GaNiY2 (space group P4/mmm, #123) by DFT (PBEsol) (remark: doubtful) => ⟨vF⟩ 3.780 10⁵ m/s
SnSi5 (space group I-4m2, #119) by PET-OMAD-S (machine-learned potential) => elastic stiffness c44 45.67 GPa, ν_VRH 0.288, estimated Vickers hardness (empirical correlation) 5.710 GPa, longitudinal sound speed in the polycrystalline material 6.253 km s⁻¹, polycrystalline shear wave velocity 3.414 km s⁻¹, θD^el 403.9 K
Ti6O (space group P-31m, #162) by GFN1-xTB (tight binding) => mean atomic volume 15.8 Å³ per atom [expt.: volume 15.43 Å³/atom (diffraction)]
ordered Ga0.25Al0.75As (space group P2/m, #10) by hybrid DFT (HSE06) => E_form -0.23 eV/atom